Calculated properties

* Pb3ZrTi2O9 (Pmm2, orthorhombic): SevenNet-l3i5 (machine-learned potential) average volume per atom 14.5 A^3/atom
* 6H-SiC, starting from the P63mc structure: Tersoff (force field) average volume per atom 9.8 A^3/atom; vs measured: volume 10.36 Å³/atom (6-layer polytype, diffraction)
* cubic Mg2Sn: SevenNet-l3i5 (machine-learned potential) average volume per atom 26.4 A^3/atom; vs measured: volume 25.73 Å³/atom (diffraction)
* Sb3N5 (Imm2, orthorhombic): PET-OMat-S (machine-learned potential) average volume per atom 14.0 A^3/atom
* ordered GaP0.8As0.2 (R3m, rhombohedral): MACE-MPA-0+D3(BJ) (machine-learned potential) average volume per atom 20.7 A^3/atom
* Al2Cu (C2/m, monoclinic), +0.5% isotropic strain within the (001) plane: EAM (force field) average volume per atom 13.6 A^3/atom; vs measured: unstrained Al2Cu (I4/mcm): volume 14.96 Å³/atom (diffraction)
* ordered In0.75Ga0.25P (Pmm2, orthorhombic), +1.5% isotropic strain within the (001) plane: PET-MAD-S 1.6 (machine-learned potential) average volume per atom 24.6 A^3/atom
* Fe2CoNi (P4/mmm, tetragonal), -0.75% [100] uniaxial strain: MEAM (force field) average volume per atom 11.4 A^3/atom
* Pb3ZrNb2O9 (Cmmm), +1.6% biaxial strain in the (001) plane: PET-OMat-S (machine-learned potential) average volume per atom 14.5 A^3/atom
* zinc blende Si0.5Ge0.5: DFT-LDA average volume per atom 20.6 A^3/atom
* H2O (I41/amd): SevenNet-l3i5+D3(BJ) (machine-learned potential) average volume per atom 6.1 A^3/atom; vs measured: volume 6.20 Å³/atom (diffraction)
* TiNbCo4 (F-43m, cubic): DFT (PBE) average volume per atom 12.4 A^3/atom
* Si3As4 (I-43d): LAK average volume per atom 22.3 A^3/atom
* CsCl-type PdAl, pressurized to 10 GPa: rSCAN average volume per atom 13.5 A^3/atom
* In3GaTe2Se2 (Cm), -0.5% uniaxial strain along [100]: DFT-LDA average volume per atom 30.3 A^3/atom
* TiMoSi4 (Amm2), +1.6% uniaxial strain along [100]: PET-OMAD-S (machine-learned potential) average volume per atom 13.8 A^3/atom